When hafnium tetrafluoride in P2/c, no. 13 is calculated with rev-vdW-DF2 (remark: doubtful; without LO-TO splitting), the highest optical phonon frequency at Γ is 583 cm-1.
When Ga3P2Sb in P3m1, no. 156 (fixed Ga3As2Sb cell) is calculated with RPBE, the average DOS within approximately ±0.2 eV of the Fermi level is 0.046 states/eV per atom.
When Mo2WTa in Cmm2, no. 35 is calculated with MACE-MPA-0 (machine-learned potential) (remark: without LO-TO splitting), the highest optical phonon frequency at Γ is 225 cm-1.
We ran RPBE on YInN2 in P3m1 and found that its volume per atom is 17 Å³ per atom.
When Cu4Ag2PtNi in P4/mmm, no. 123 (biaxially strained by -2.4% in the (001) plane) is calculated with DFT-PBEsol, the volume per atom is 13 Å³ per atom.
When CrTiCa2O6 in P4/mmm, no. 123 is calculated with DFT-PBE, the electronic density of states at the Fermi level N(E_F) is 0.322 states/eV per atom, the spin polarisation of the electronic states near the Fermi level is 99.67 % and the highest spin moment of any atom is 1.799 Bohr magnetons.
We ran MACE-MPA-0 (machine-learned potential) on Al2GaP3 in Cmc21, no. 36 (Cmc21 ordering, 33% unlike pairs) and found that its volume per atom is 21 Å³ per atom.
We ran PET-MAD-S 1.6 (machine-learned potential) on zirconium silicon sulfide in P4/nmm, no. 129 (under uniaxial strain of -0.8% in the [100] direction) and found that its volume per atom is 17 Å³ per atom. In experiments on unstrained ZrSiS (P4/nmm), the volume is 16.95 Å³/atom (diffraction).